Calculated properties

* SnPbTeSe in No. 160: HSE06+D3 static dielectric constant ε_0 288.7
* Pt4Ag7 in Cm: PBEsol E_form 0.00 eV/atom
* Hg3I2 in No. 43: HSE06 calculated VBM–CBM gap 1.60 eV
* beta-yttrium pyrosilicate in No. 12: Boltzmann equation in the hybrid HSE06 fractional contribution of the wave-like channel to κ_ph at T = 300 K (BTE, HSE06 force constants) 3.00 %, max-to-min anisotropy ratio of the phonon thermal conductivity at 300 K from HSE06 BTE calculations 1.59, lowest directional lattice thermal conductivity at 300 K from the Boltzmann transport equation with HSE06 7.30 W/(m·K), mode-averaged relative phonon linewidth ⟨Γ/ω⟩ (HSE06 + BTE, 300 K) 1.58 %, average lattice thermal conductivity at 300 K from the Boltzmann transport equation (HSE06) 9.41 W/(m·K), average lattice thermal conductivity at 300 K for a grain size of 20 nm (HSE06) 3.81 W/(m·K) [measured: thermal conductivity 6.3 W/(m K) (polycrystal, 295 K, steady-state thermoreflectance)]